Computed values

Calculations on InSb (+2% uniaxial strain along [110]) with rSCAN yield an energy relative to the unstrained structure of 2.038 meV/atom and an applied uniaxial stress (σ > 0 for tension) of 1.137 GPa.
Calculations on a 2D sheet of BiI3 with r2SCAN yield an ionization energy of 6.82 eV.
With Stillinger-Weber (force field), we obtain for wurtzite CdTe [P6_3mc] (remark: without LO-TO splitting) an ω_max(Γ) of 204 cm^-1. Experimentally, CdTe (F-43m) has a highest zone-centre phonon of 141 cm⁻¹ (Raman scattering).
With LDA, we obtain for Ge5Si [Imm2] (remark: doubtful) an average electron effective mass of 0.25 m0.
Calculations on Sr5Si3 [I4/mcm] (+1.5% biaxial strain in the (001) plane) with PBEsol yield an ε_⊥ (normal to the (001) plane) of -1.345 %.
With PBE, we obtain for ReMn9Ru3B [P6_3/mmc] a total magnetic moment per atom of 1.94 μB per atom.
Calculations on NiP2GeSe6 [C2] (on the lattice of NiP2SnSe6) with rev-vdW-DF2 yield an average nearest-neighbour interatomic distance of 2.338 Å and a mean distance between the germanium site and the 6 closest atoms of 2.874 Å.
Calculations on YScO3 [R-3c] with PBE0 yield a calculated band gap of 6.15 eV. In experiments on YScO3 (phase not stated), the band gap is 5.8 eV (film, co-sputtered on Ge).
With EAM (force field), we obtain for Ti [Fm-3m] a speed of sound (longitudinal, polycrystalline) of 5.697 km/s, a transverse sound velocity v_t of the polycrystalline aggregate of 2.770 km/s and a Debye characteristic temperature from elastic data of 354.1 K. As measured, Ti (P63/mmc) has a longitudinal speed of sound of 6070 m/s (298 K), a transverse speed of sound of 3.125 km/s (polycrystal, 295 K) and a Debye temperature of 430 K (approximate).
With PBE+U, we obtain for Gd6Pt13Ge4 [Im-3m] a maximum local spin moment of 6.900 μ_B.
With LDA (VWN), we obtain for Sb2S3 [R-3m] (-1.5% biaxial strain in the (0001) plane) (remark: doubtful: it includes the strain energy of another functional's geometry) an energy relative to the unstrained structure of -0.521 meV/atom.
With WC, we obtain for Ta2O5 [Cmmm] (remark: doubtful: it includes the strain energy of another functional's geometry) a heat of formation of -2.85 eV atom⁻¹. When Ta2O5 (phase not stated) is measured, the formation enthalpy is -2100 kJ/mol, or -3.1 eV/atom (298 K).
Calculations on PbHgTe2 [R-3m] (at 1 GPa) with LAK yield a N(E) within ~0.2 eV of E_F of 0.322 states/eV per atom and a mean Fermi speed of 6.304 10⁵ m/s.
With LDA, we obtain for MnSO4 [Cmcm] (+1.5% biaxial strain in the (100) plane, other dimensions held) an average electron effective mass of 1.95 m0.
Calculations on Sb3GaAs4 [R3m] (on the lattice of In3GaAs4) with PBE yield an average nearest-neighbour interatomic distance of 2.747 Å and a mean distance between the antimony site and the 4 closest atoms of 2.801 Å.
With PET-MAD-S 1.6 (machine-learned potential), we obtain for Ga6N5P [P3m1] (+2% biaxial strain in the (0001) plane) an energy relative to the unstrained structure of 9.882 meV/atom and a mean in-plane stress (negative in compression) of 6.069 GPa.
Calculations on SnSi3CGe3 [Cm] (+1.5% biaxial strain in the (100) plane) with PET-OMat-S (machine-learned potential) yield an energy relative to the unstrained structure of 5.140 meV/atom and a mean in-plane stress (negative in compression) of 2.645 GPa.
With PBEsol, we obtain for rutile SnO2 [P42/mnm] (-2% uniaxial strain along [001]) a lowest zone-center optical phonon frequency (negative if imaginary) of 97.97 cm^-1.
Calculations on GeSc2Se2Te2 [I-4m2] (-0.75% biaxial strain in the (001) plane) with PBEsol yield an energy relative to the unstrained structure of 1.603 meV/atom and a mean in-plane stress (negative in compression) of -1.286 GPa.
With PBE, we obtain for a 2D sheet of NiClI (remark: doubtful) a CBM depth below vacuum of 4.42 eV.
Calculations on Sr6CN2Se [P4/mmm] with PBEsol yield a heat of formation of -0.40 eV atom⁻¹.
With PET-MAD-S 1.6 (machine-learned potential), we obtain for GeCSi10 [Cm] (+3.38% shear strain between [010] and [001]) an energy relative to the unstrained structure of 3.011 meV/atom and a shear stress σ_s of 1.540 GPa.
With PBE, we obtain for InAlO3 [Imma] (+1% biaxial strain in the (010) plane) an a-axis lattice constant of 5.362 Å, a b-axis lattice constant of 7.542 Å, a c-axis lattice parameter of 5.160 Å, a volumetric mass density of 6.041 g/cm^3, an average nearest-neighbour interatomic distance of 1.970 Å and a shortest O–neighbor distance in the first coordination shell of 1.925 Å.
With PET-OMat-S (machine-learned potential), we obtain for Mg8SSe4Te3 [P3m1] a VRH shear modulus G of 13.43 GPa, a VRH-averaged elastic modulus E of 36.25 GPa, a second-order elastic constant C11 of 59.90 GPa, a second-order elastic constant C12 of 33.01 GPa, a second-order elastic constant C13 of 28.20 GPa and a second-order elastic constant C33 of 61.76 GPa.
Calculations on GaInO3 [C2/m] with PBEsol yield a volumetric mass density of 6.716 g/cm^3, an average nearest-neighbour interatomic distance of 1.970 Å, an a-axis lattice constant of 11.21 Å, a b-axis lattice constant of 3.143 Å, a c-axis lattice parameter of 6.731 Å and an interaxial angle β in the conventional cell of 104.3 deg.
With LDA, we obtain for In2Ga2AlN5 [R3m] (+1% uniaxial strain along [11-20]) an average electron effective mass of 0.26 m0.
With PET-OMat-S+D3(BJ) (machine-learned potential), we obtain for fluorite CdF2 [Fm-3m] (+1.6% biaxial strain in the (111) plane) an energy relative to the unstrained structure of 1.821 meV/atom and a mean in-plane stress (negative in compression) of 1.350 GPa.
Calculations on KCrMnO4 [Pnma] with r2SCAN yield a maximum local spin moment of 3.340 μ_B.
Calculations on SnC2O6 [C2] with PBEsol yield an a-axis lattice constant of 8.639 Å, a b-axis lattice constant of 4.081 Å, a c-axis lattice parameter of 5.048 Å, a volumetric mass density of 4.456 g/cm^3, an average nearest-neighbour interatomic distance of 1.446 Å and an interaxial angle β in the conventional cell of 91.22 deg.
Calculations on defect chalcopyrite HgGa2Se4 with r2SCAN yield an a-axis lattice constant of 5.811 Å, a c-axis lattice parameter of 10.85 Å, a volumetric mass density of 5.947 g/cm^3 and an average nearest-neighbour interatomic distance of 2.460 Å. In experiments on it, a = 5.715, c = 10.78 Å (defect chalcopyrite, 298 K) and the density is 6.1 g/cm³ (direct experimental density, not x-ray).
Calculations on CoVBiO6 [P4_2nm] with PBE+U yield an a-axis lattice constant of 4.682 Å and a c-axis lattice parameter of 9.523 Å.
With PBEsol, we obtain for Lu2Si2O7 [Fd-3m] (+1% uniaxial strain along [110], other dimensions held) (remark: doubtful) a direction-averaged hole mass m_h (harmonic mean) of 1.318 m0.